Within GW (G0W0@PBE), MgPbSSe [R3m] (-2.4% equibiaxial strain in (11$\bar{2}$0)) is found to have a calculated band-gap energy of 1.22 eV. Within r2SCAN meta-GGA, chalcopyrite AgGaSe2 [I-42d] is found to have a calculated band-gap energy of 0.77 eV. As measured, it has a band gap of 1.83 eV (chalcopyrite, 300 K). Within r2SCAN meta-GGA, a sheet of MoTe$_2$ is found to have a calculated band-gap energy of 1.12 eV. SnSi5C6 [P3m1] (+1% uniaxial strain along [0001]) was studied in revPBE+D3(BJ), where its calculated band-gap energy equals 0.92 eV. Within DFT-LDA, CdPO$_3$ [R3] (+2.4% [0001] uniaxial strain, lateral dimensions fixed) is found to have a calculated band-gap energy of 1.25 eV. Within WC, WNbC [R3m] is found to have a calculated band-gap energy of 0.00 eV. In$_2$GaAlO$_6$ [Cm] (-1% equibiaxial strain in (001)) was studied in PBE0@PBE, where its calculated band-gap energy equals 3.73 eV. Ga$_4$PAs$_3$ [Amm2] was studied in PBE0@PBE, where its calculated band-gap energy equals 2.25 eV. Experimentally, Ga4PAs3 (alloy, F-43m) has a band gap of 1.72 eV (film, photoluminescence). Within HSE03, Al$_2$S$_3$ [R$\bar{3}$] is found to have a calculated band-gap energy of 2.98 eV. As measured, Al2S3 (α, P61) has a band gap of 4.1 eV (300 K). InPO$_4$ [Pnma] (-1.2% [010] uniaxial strain) was studied in PBE0@PBE, where its calculated band-gap energy equals 5.68 eV. Measurements on unstrained InPO4 (Cmcm) find a band gap of 3.8 eV. Within HSE06@PBE, PtZnO$_2$ [P4/nmm] ((001) biaxial strain, ε$_∥$ = -2.25%, ε$_⊥$ = 0) is found to have a calculated band-gap energy of 2.30 eV. Within r2SCAN meta-GGA, perovskite-type RbNbO$_3$ [Amm2] (-1.5% equibiaxial strain in (001)) is found to have a calculated band-gap energy of 2.62 eV. CdSc$_2$S$_4$ [I$\bar{4}$] was studied in DFT (PBE), where its calculated band-gap energy equals 2.37 eV. In the lab, CdSc2S4 (spinel, Fd-3m) shows a band gap of 2.3 eV. Sc$_3$Al$_2$N$_5$ [C2/m] (-1.5% equibiaxial strain in (100)) was studied in r2SCAN meta-GGA, where its calculated band-gap energy equals 0.80 eV. Within PBE0, MnPS$_3$ [C2/m] is found to have a calculated band-gap energy of 3.39 eV. When MnPS3 (C2/m) is measured, the band gap is 3.0 eV. thiospinel FeCo$_2$S$_4$ was studied in RPBE, where its calculated band-gap energy equals 0.00 eV. Within AM05, CsCl-type VMn (+5.4% shear, axes [001] and [110]) is found to have a calculated band-gap energy of 0.00 eV. ZrN [P6$_3$/mmc] (-1% equibiaxial strain in (11$\bar{2}$0)) was studied in DFT (PBEsol), where its calculated band-gap energy equals 0.00 eV. In the lab, unstrained ZrN (phase not stated) shows a band gap of 0 eV (metallic, no gap). GaN was studied in GW (G0W0@PBE), where its calculated band-gap energy equals 2.83 eV. As measured, it has a band gap of 3.42 eV (wurtzite). Fe6SnGeC2 [P4/mmm] was studied in DFT (PBE), where its calculated band-gap energy equals 0.00 eV. Within HSE06@PBE, defect chalcopyrite ZnGa$_2$S$_4$ (-2% equibiaxial strain in (001)) is found to have a calculated band-gap energy of 3.50 eV. CrMoRu$_6$ [Pmm2] was studied in DFT (PBEsol), where its calculated band-gap energy equals 0.00 eV. Cr$_3$Si [Pm$\bar{3}$n] (-2.4% equibiaxial strain in (111)) was studied in LAK, where its calculated band-gap energy equals 0.00 eV. Experimentally, unstrained Cr3Si (A15, Pm-3n) has a band gap of 0 eV (metallic, no gap). PbH$_2$ [Pnma] was studied in DFT-LDA, where its calculated band-gap energy equals 0.66 eV. Within HSE06@PBE, LaLuO3 [P21/m] is found to have a calculated band-gap energy of 5.94 eV. Measurements on LaLuO3 (Pnma) find an optical gap of 5.6 eV (at an unstated temperature, on a single crystal). Mg$_3$Zn$_5$S$_7$Se [P3m1] was studied in DFT (PBEsol), where its calculated band-gap energy equals 1.68 eV. rhombohedral BaTiO$_3$ (+1.6% equibiaxial strain in (10$\bar{1}$0)) was studied in GW (G0W0@PBE), where its calculated band-gap energy equals 4.32 eV. Measurements on unstrained BaTiO3 (tetragonal, P4mm) find a band gap of 3.3 eV. Within vdW-DF-cx, tetragonal PbTiO$_3$ is found to have a calculated band-gap energy of 1.91 eV. TaNbSb$_2$O$_{10}$ [Pm] was studied in DFT (PBEsol), where its calculated band-gap energy equals 0.84 eV. ScIn$_2$AlO$_6$ [R3] was studied in HSE03, where its calculated band-gap energy equals 4.10 eV. Sn$_2$SeCTe$_5$ [P3m1] was studied in HSEsol (remark: doubtful: the step to a band edge, which was taken from another method's bands, may not hold here), where its calculated band-gap energy equals 0.00 eV. W2SSe3 [P3m1] was studied in r2SCAN meta-GGA, where its calculated band-gap energy equals 1.04 eV.